Computed values

Task: estimate the DFT-r2SCAN result for LaVN2 (space group P4/mmm).
Answer: electronic density of states near the Fermi level (within about 0.4 eV) 0.364 states/eV per atom

Task: estimate the DFT-PBEsol result for LaFeO3 (space group Pm-3m).
Answer: electronic density of states near the Fermi level (within about 0.4 eV) 0.522 states/eV per atom, spin polarization P close to the Fermi level -65.65 % and maximum local spin moment 2.423 μ_B
Experimentally, LaFeO3 (orthorhombic perovskite, Pnma) has an ordered moment of 4.4 μB (for Fe, neutron diffraction).

Task: estimate the MS2 result for CrFeIr2 (space group Pmm2).
Answer: electronic density of states near the Fermi level (within about 0.4 eV) 0.889 states/eV per atom

Q: What does vdW-DF-C09 give for Cu3Ru3Ir2 (space group P-6m2) (1:1 superlattice)?
A: The electronic density of states near the Fermi level (within about 0.4 eV) is 1.218 states/eV per atom.

Q: What does DFT-HSE06 give for Ta2Te2Se3S3 (space group Pm) (1 + 1 superlattice)?
A: The electronic density of states near the Fermi level (within about 0.4 eV) is 0.223 states/eV per atom.

Q: What does WC give for USbTe (space group P4/nmm)?
A: The electronic density of states near the Fermi level (within about 0.4 eV) is 2.123 states/eV per atom, the spin polarization P close to the Fermi level is 86.36 % and the maximum local spin moment is 2.297 μ_B.
In experiments on USbTe (P4/nmm), the ordered moment is 1.93 μB (tetragonal P4/nmm, single crystal, for U, magnetization).

Q: What does DFT-r2SCAN give for Sc2AgMg (space group Cmcm)?
A: The electronic density of states near the Fermi level (within about 0.4 eV) is 0.834 states/eV per atom.

Task: estimate the DFT-PBEsol result for Sc2SbS (space group R-3m).
Answer: electronic density of states near the Fermi level (within about 0.4 eV) 0.462 states/eV per atom